With SevenNet-l3i5 (machine-learned potential), we obtain for Ag2SiO3 in P212121 (-0.75% biaxial strain in the (001) plane) an E(ε) − E(0) of 0.331 meV atom⁻¹ and an average of the two in-plane principal stresses (tension taken as positive) of -0.502 GPa. Calculations on C14H24Ge2 in C2/m, #12 (at 2 GPa) with rVV10 yield an atomic volume of 8.7 Å3/atom. Calculations on RuNi3Cu3Al intermetallic in R3m, #160 with r2SCAN yield a ρ of 8.842 g cm⁻³, a mean nearest-neighbour distance of 2.430 Å, a unit-cell parameter a of 4.042 Å, a unit-cell parameter c of 19.70 Å and an average distance from the Ru site to its 14 nearest neighbors of 2.633 Å. Calculations on tin lead silicide (Sn2Pb7Si) in Cm, #8 with PBEsol yield an average DOS within approximately ±0.2 eV of the Fermi level of 0.218 states/eV per atom. With AM05, we obtain for L12 AlNi3 (+1.6% uniaxial strain along [111]) (remark: doubtful: the smearing may have much effect on the result) an average DOS within approximately ±0.2 eV of the Fermi level of 1.183 states/eV per atom. With PBEsol+DMFT, we obtain for PdNi2Zn intermetallic in P4/mmm, #123 a calculated bandgap of 0.00 eV. With HSE06, we obtain for TaAl8 intermetallic in I4/mmm, #139 an average DOS within approximately ±0.2 eV of the Fermi level of 0.488 states/eV per atom. When unstrained Ba2LaNbO6 (C2/m) is measured, the volume is 15.61 Å³/atom (300 K, diffraction). Calculations on barium lanthanum niobium oxide (Ba2LaNbO6) in C2/m, #12 (-1.5% uniaxial strain along [010]) with PET-MAD-S 1.6 (machine-learned potential) yield an atomic volume of 16.1 Å3/atom. Calculations on Al2Cl2SSe in Pm, #6 (+1.2% uniaxial strain along [010]) with GW (G0W0 from HSE06) yield a calculated bandgap of 5.95 eV. Calculations on Hf4Se5SnTe5 in P3m1, #156 with HSE06 yield an average DOS within approximately ±0.4 eV of the Fermi level of 0.118 states/eV per atom. Calculations on VS2 in Fmm2 with LDA yield an average DOS within approximately ±0.2 eV of the Fermi level of 1.032 states/eV per atom, a mean carrier speed at the Fermi energy of 1.947 10⁵ m/s and a largest on-site spin moment of 0.001 μB. Calculations on gallium aluminum nitride (Ga2AlN3) in Cm, #8 (Cm order with 39% unlike pairs) with r²SCAN+rVV10 (remark: doubtful: it includes the strain energy of another functional's geometry) yield an E − E(Cm order, 44% unlike pairs) of -0.575 meV atom⁻¹. Calculations on niobium cobalt nickel silicide (Nb3Co2NiSi3) in P3m1, #156 with MACE-MPA-0 (machine-learned potential) yield an E_f of -0.24 eV atom⁻¹. With LDA, we obtain for indium tin oxide (In2SnO) in P63/mmc, #194 a calculated bandgap of 0.00 eV. Calculations on Br4GeLa4Si in P2/m, #10 (+3.6% shear strain between [100] and [010]) with r²SCAN+D3(BJ) (remark: doubtful) yield a harmonic mean of the directional hole effective masses of 0.893 m₀. Calculations on lithium copper fluoride (LiCu2F4) in Fd-3m, #227 with r2SCAN yield an E_f of -1.98 eV atom⁻¹.